DFT results

compound; symmetry; system; theory; remark; result; experiment
C2H2N2S2; No. 61; under 4.5 GPa; r²SCAN+D3(BJ); -; atomic volume 11 Å³ per atom; C2H2N2S2 (Pbca) at ambient pressure: volume = 14.53 Å³/atom (296 K, diffraction)
delta-WN; P-6m2; +3% uniaxial strain along [0001]; DFT (LDA); -; atomic volume 10 Å³ per atom; unstrained WN (P-6m2): volume = 10.23 Å³/atom (diffraction)
La2IrIn8; No. 123; -2% [110] uniaxial strain; DFT (r2SCAN); -; calculated energy gap 0.0 eV; -
NiVO4; No. 13; under 1.5 GPa; DFT (r2SCAN); -; "longest center-to-vertex distance in the O coordination polyhedron 2.012 Å; relative volume change -0.716 %"; -
Sb4TeSe3Cl4; No. 156; biaxially strained by -2.4% in the (0001) plane; rVV10; -; atomic volume 29 Å³ per atom; -
WV4C5; No. 156; -; rMS-RPBEl; -; atomic volume 11 Å³ per atom; -
WSn3S2Se6; No. 156; -; rev-vdW-DF2; -; electronic density of states near the Fermi level (within about 0.4 eV) 0.269 states/eV per atom; -
La2Ni3MnGa4; No. 115; -; DFT (LDA); doubtful: it includes the strain energy of another functional's geometry; ΔEf -0.4 eV/atom; -
Ga2Se2S; No. 8; in the unit cell of Sb2Se2S; TASK; doubtful: a control may not isolate what it is meant to, or may not be quite as described; electron effective mass 0.17 m_0; -
As5P; -; two-dimensional (2D) nanosheet; DFT (LDA); doubtful; EA 4.1 eV; -
B6P3BiSb2; No. 156; -; hybrid DFT (HSE06); doubtful; calculated energy gap 0.3 eV; -
KCaSbCl6; No. 149; -; hybrid DFT (HSE06); -; calculated direct band gap 4.461 eV; -